formula, space group, case, method, remark, result, observed
Mo2 Pt1 W1, "Ama2, #40", -, GGA-PBEsol, -, min. optical phonon freq. at Γ (imag. as negative) 91.48 1/cm, -
Mg1 Pb4 Se5, "Immm, #71", -, r²SCAN, -, m_e* 0.20 m0, -
Ag2 Ni3 Sn2, "R-3m, #166", -, GGA-PBEsol, -, electrical resistivity at 300 K 12.1 micro-ohm cm, -
Au1 Ca1 Ga1 In1, "C2/m, #12", -, GGA-PBEsol, -, elastic Debye temperature θ_D 261.0 K, -
LaFeO3 (lanthanum iron oxide), "Imma, #74", -, HSE, -, largest local spin magnetic moment μ_spin 4.186 Bohr magnetons, "LaFeO3 (Pnma): ordered moment = 4.65 μB (for Fe, 43 K, neutron powder diffraction)"
Ga1 In3 P3 Sb1, "R3m, #160", "uniaxial strain ∥ [1-100]: +3%, transverse dimensions constant", r²SCAN, -, strain energy per atom 8.415 meV per atom; applied uniaxial stress (σ > 0 for tension) 3.319 GPa, -
Fe1 Rh2 Sc3, "P4/mmm, #123", -, GGA-PBEsol, -, K_0 142 GPa, -
Al5P3As2, Imm2, -, optB88-vdW, -, cell volume per atom 21.8 Å³/atom, -
Hg1 S3 Zn2, "R3m, #160", -, Stillinger-Weber (force field), -, Hill shear modulus 26.96 GPa; polycrystalline Young's modulus (Hill) 73.20 GPa; second-order elastic constant C11 128.0 GPa; second-order elastic constant C12 66.81 GPa; second-order elastic constant C13 63.99 GPa; second-order elastic constant C33 126.5 GPa, -
Ge3 Hf1 O8, "P2/m, #10", -, r²SCAN, -, average of the 6 shortest interatomic distances from the Hf site 2.045 Å, -
Rb2NaAgTiS4, C222, -, MACE-MPA-0+D3(BJ) (machine-learned potential), -, cell volume per atom 27.6 Å³/atom, -
Cu2GaBTe4, I-4, -, PBEsol+D3(BJ), -, m_e* 0.36 m0, -
Ag1 F2 Rb1, "R-3m, #166", -, GGA-PBEsol, -, min. optical phonon freq. at Γ (imag. as negative) 75.02 1/cm; mean electronic dielectric constant ε_∞ 2.400; isotropically averaged refractive index n(λ → ∞) 1.549; birefringence n_∥ − n_⊥ relative to the optic axis -0.027, -
wurtzite cadmium monosulfide, -, "uniaxial strain ∥ [0001]: +3%, transverse dimensions constant", GGA-PBEsol, -, strain energy per atom 6.157 meV per atom; applied uniaxial stress (σ > 0 for tension) 2.795 GPa, -
Ca1 La2 O6 Ti1, "C2/m, #12", -, HSE06+BSE, doubtful, binding energy of the first direct exciton 0.697 eV; E_opt (first bright exciton) 4.484 eV; index of refraction n at a wavelength of 589 nm accounting for electron-hole attraction 2.247, -
Ca4 La1 Mg1, "P4/mmm, #123", at the lattice parameters of SrCa4Mg, GGA-PBEsol, -, "density of states within about 0.2 eV of the Fermi energy 1.638 states/eV per atom; isotropically averaged Drude plasma energy 2.706 eV; ħω_p,ab 3.099 eV; Drude plasma energy ħω_p along the c axis 1.660 eV; orientation-averaged ρλ product 20.69 10⁻¹⁶ Ω m²; basal-plane ρλ 16.70 10⁻¹⁶ Ω m²", -
Ag1 Cu1 Hg1 S4 Si1, "I-4, #82", -, MS1, doubtful: it includes the strain energy of another functional's geometry, E_form -0.33 eV/atom, -
Co2RhNi3Cd6, Immm, on the lattice of Co2RhNi3Zn6, r²SCAN, -, min. optical phonon freq. at Γ (imag. as negative) 66.77 1/cm, -
GaAl3P3As, Pmm2, -, mBJ, -, theoretical E_g (direct) 2.311 eV, -
ZnPb3Te4, R3m, -, LDA (VWN), -, theoretical band gap E_g 0.56 eV, -
Ca1 Ge1 Si3, "Fmm2, #42", -, GGA-PBEsol, -, min. optical phonon freq. at Γ (imag. as negative) 89.79 1/cm, -
Ag1 Au2 La1 Zn2, "P-3m1, #164", -, GGA-PBEsol, -, K_0 97 GPa, -
As1 Au2 Ni2 P1, "P4mm, #99", -, r²SCAN, -, D_calc 11.37 g/cm^3; ⟨d_NN⟩ 2.404 Å; unit-cell parameter a 3.948 Å; c lattice constant 5.781 Å; average Au-site bond length (first coordination sphere) 2.896 Å, -
CuSiO3 (copper(II) metasilicate), "Pmma, #51", uniaxially strained by -3% along [010], PBEsol+DMFT, not the ground state, maximum dynamically screened moment of a d shell in the paramagnetic state 0.851 Bohr magnetons; maximum short-time (τ = 0) d-shell moment 0.934 Bohr magnetons, -